Compound  Space group  Case  Theory  Remark  Result  experiment
TiNb7  I4/mmm  -  PET-OMAD-S (machine-learned potential)  without LO-TO splitting  highest-frequency Γ mode without LO–TO splitting 221 1/cm  -
Ca2PtAl3  P63/mmc  neutral Al vacancy, 36-atom cell  r²SCAN  -  average displacement of first-nearest-neighbor atoms away from the defect site 0.005 angstrom; greatest distance moved by any host atom 0.172 angstrom  -
CdAl2S3Se  P1  neutral Al interstitial, 35-atom cell, from the pure elements  HSE06  -  formation enthalpy 3.14 eV  -
iron(II,III) oxide  Fd-3m, no. 227  Br at the Fe position (Br(Fe)) (4-fold site), 1 out of 12  PBEsol  -  lattice constant a 8.239 angstrom; average bond length at the dopant site (4 nearest neighbors) 2.260 angstrom; volume change per atom 7.251 %  -
C15 Co2Nb  -  W at the Nb position (W(Nb)), 1 out of 8  PBEsol  -  N(E) within ~0.4 eV of E_F 1.540 states/eV per atom  -
strontium orthogermanate(010)  Fddd, no. 70  5.2 Å thick layer  HSE06  -  ionisation energy 6.46 eV  -
SrCaNI  P63mc  neutral I vacancy, 32-atom cell  HSE06  doubtful: the run may have ended in a false, metastable or unconverged electronic or spin state  computed maximum bandgap in the neighbourhood of the Fermi energy 1.438 eV; computed electronic gap between occupied and empty levels 0.000 eV; total magnetic moment per cell 0.500 Bohr magnetons; maximum spin magnetic moment on a single atom 0.010 Bohr magnetons  -
BaB2SiSe6  P1, no. 1  -  r²SCAN  -  lattice constant a 6.140 angstrom; lattice constant b 6.245 angstrom; unit-cell edge length c 6.326 angstrom  -
AlGa4In2Sb7  Imm2, no. 44  neutral antisite In on the Sb sublattice (In(Sb)) (next to 1 Al and 3 Ga), 28-atom supercell, referenced to the pure elements  optPBE-vdW  doubtful: it includes the strain energy of another functional's geometry  formation enthalpy 1.35 eV  -
InPtTi  P-62m, no. 189  -  PBEsol  -  N(E) within ~0.4 eV of E_F 0.662 states/eV per atom; spin polarization ratio near the Fermi energy 7.93 %; largest normal-mode wavenumber at the simulation cell's Brillouin-zone center 236.3 1/cm; maximum spin magnetic moment on a single atom 0.270 Bohr magnetons  -
Mo3S2Se3Te  Cm  sheet, 1 layer  r2SCAN+D3(BJ)-ATM+SOC  doubtful  EA 3.65 eV  -
Ag4Au5Ge(101)  P4/mmm, no. 123  11.4 Å thick layer  r²SCAN  -  N(E) within ~0.2 eV of E_F 0.314 states/eV per atom  -
B2 ScZn  Pm-3m  -  LDA  -  N(E) within ~0.4 eV of E_F 0.900 states/eV per atom  -
La4SnAsS2  P2/m  Si substituting for As, 1 in 4  N12  doubtful: it includes the strain energy of another functional's geometry  substitution energy E_sub 1.86 eV  -
CuAu2Pd5  I4/mmm, no. 139  neutral antisite Pd on the Au sublattice (Pd(Au)), 32-atom supercell, referenced to the pure elements  SOGGA  doubtful: it includes the strain energy of another functional's geometry  formation enthalpy 0.37 eV  -
Y2SrS3(11-20)  P-3m1, no. 164  5.9 Å thick layer  r²SCAN  -  mean NN distance 2.732 angstrom; extent of the slab's atomic coordinates along the surface normal 4.176 angstrom; separation of the closest pair of atoms 2.595 angstrom  -
wurtzite-stannite CZTS  -  Ta at the Sn position (Ta(Sn)), 1 out of 4  PBEsol  -  substitution energy E_sub -0.28 eV  -
Na2SnF6  P-31m  neutral Sn-on-Na antisite, 27-atom cell  r²SCAN  -  average displacement of first-nearest-neighbor atoms away from the defect site 0.036 angstrom; greatest distance moved by any host atom 0.392 angstrom  -
Pd3Sr2P3  Immm, no. 71  -  PBEsol  -  N(E) within ~0.4 eV of E_F 0.373 states/eV per atom; G_Hill 50.54 GPa; isotropic Young's modulus in the Voigt–Reuss–Hill (VRH) scheme 130.6 GPa; ν (Hill average) 0.292  -
PtAg3  R-3m  (11-20) surface, 8.4 Å film  PBEsol  -  γ_surf 1.47 J/m2  -
Mn3Ta2Ge  P6_3/mmc, no. 194  neutral vacancy on the Ge sublattice (V(Ge)), 36-atom supercell, referenced to the pure elements  PBEsol  -  formation enthalpy 3.63 eV  -
Ta6W5Al  Immm  (001) surface, 20.5 Å film  HSE06  -  computed VBM–CBM gap 0.00 eV  -
pyrite-type FeTe2  Pa-3  (001) surface, 9.3 Å film  PBEsol  -  computed VBM–CBM gap 0.18 eV  bulk FeTe2 (Pnnm): band gap = 0.35 eV (electrical transport)
Pd5V  Cmmm, no. 65  -  HSE06  -  net magnetic moment μ 0.29 μ_B/atom  -